First-principles data

formula	symmetry	case	theory	remark	result	experiment
TlO4Cl	F-43m	+3% biaxial strain in the (001) plane	DFT-PBE	-	E(ε) − E(0) 1.201 meV per atom; average of the two in-plane principal stresses (tension taken as positive) 0.419 GPa	-
BaSiSb2	P3m1	on the lattice of EuSiSb2	SCAN	-	mean density of states in a window of roughly ±0.2 eV centred on E_F 0.798 states/eV per atom; average Fermi velocity 3.419 10⁵ m/s	-
AlGa2SbAs2	Imm2	-	DFT-r2SCAN	-	direction-averaged hole mass m_h (harmonic mean) 0.136 mₑ	-
WGeSi	Cmmm	+2.4% biaxial strain in the (001) plane, other dimensions held	DFT-r2SCAN	-	mean density of states in a window of roughly ±0.2 eV centred on E_F 0.183 states/eV per atom	-
Bi2Te3	-	sheet	DFT (LDA)	-	ionisation energy 5.59 eV	-
NaAlTe2	I4/mcm	+4.5% uniaxial strain along [100], other dimensions held	PBE+D4	doubtful	direction-averaged hole mass m_h (harmonic mean) 0.732 mₑ	-
MnCsI3	P63/mmc	-	DFT-PBEsol	-	m_e* 1.12 mₑ	-
BiSbTe3	Immm	-	PET-OMAD-S (machine-learned potential)	without LO-TO splitting	highest Γ-point phonon frequency 144 cm^-1	BiSbTe3 (alloy, R-3m): highest zone-centre phonon 155.5 cm⁻¹ (Raman)
Hf3SiO8	Immm	-	HSE06@PBE	-	theoretical E_gap 4.62 eV	-
CuZr	Pm-3m	+1% biaxial strain in the (111) plane	EAM (force field)	-	atomic volume 17.0 A^3/atom	-
Zn2SSe	P3m1	-	DFT-PBE	-	atomic volume 21.8 A^3/atom	-
ScBN2	P-3m1	-	DFT (LDA)	doubtful: it includes the strain energy of another functional's geometry	formation energy -0.65 eV/atom	-